{"formula": "BiFeO3", "sg": "P4mm", "xc": "r2SCAN+rVV10", "maximum local spin moment [Bohr magnetons]": 3.935, "lab value": "BiFeO3 (rhombohedrally distorted perovskite, R3c): ordered moment = 4.11 μB (single crystal, for Fe)"}
{"formula": "orthorhombic Sr2CuCrO3S", "sg": "Pmmn, No. 59", "case": "spins parallel", "xc": "DFT-HSE06", "maximum local spin moment [Bohr magnetons]": 2.766}
{"formula": "Pu2O2Se", "sg": "P-3m1", "xc": "DFT-PBEsol", "maximum local spin moment [Bohr magnetons]": 4.235}
{"formula": "trigonal Ba2MnO3", "sg": "P-3m1, No. 164", "case": "at 8 GPa", "xc": "HSE03", "maximum local spin moment [Bohr magnetons]": 4.568}
{"formula": "RbNdS2", "sg": "R-3m", "case": "+1.5% shear strain between [0001] and [11-20]", "xc": "PBEsol+SOC", "maximum local spin moment [Bohr magnetons]": 2.833, "maximum on-site orbital magnetic moment (absolute value) [Bohr magnetons]": 1.863}
{"formula": "Eu2Zn6Ge3", "sg": "P-62m", "xc": "PBE+U", "maximum local spin moment [Bohr magnetons]": 6.730}
{"formula": "rhombohedral CrBiTe2", "sg": "R-3m, No. 166", "case": "at 1.5 GPa", "xc": "DFT-PBEsol", "remark": "doubtful: a reported test of magnetic order or of stability may not show what is said of it", "maximum local spin moment [Bohr magnetons]": 2.752}
{"formula": "CrSCl", "sg": "P3m1", "case": "at 2 GPa", "xc": "rev-vdW-DF2+SOC", "maximum local spin moment [Bohr magnetons]": 2.898, "maximum on-site orbital magnetic moment (absolute value) [Bohr magnetons]": 0.017}
{"formula": "monoclinic Ca2CrSbO6", "sg": "C2/m, No. 12", "case": "spins up-up-down", "xc": "DFT-PBEsol", "maximum local spin moment [Bohr magnetons]": 2.700, "ΔE relative to the FM-initialised state [meV per Cr atom]": 10.90, "lab value": "Ca2CrSbO6 (P21/c): ordered moment = 2.6 μB (for Cr, low-temperature neutron powder diffraction)"}
{"formula": "Ag2CoGeSe4", "sg": "Pmn21", "case": "spins parallel", "xc": "DFT-r2SCAN", "maximum local spin moment [Bohr magnetons]": 2.341}
{"formula": "cubic Mn2RuSn", "sg": "F-43m, No. 216", "case": "spins up-up-down-down", "xc": "DFT-PBEsol", "maximum local spin moment [Bohr magnetons]": 2.827}
{"formula": "SrCaZrVO6", "sg": "F-43m", "xc": "DFT-HSE06", "maximum local spin moment [Bohr magnetons]": 1.004}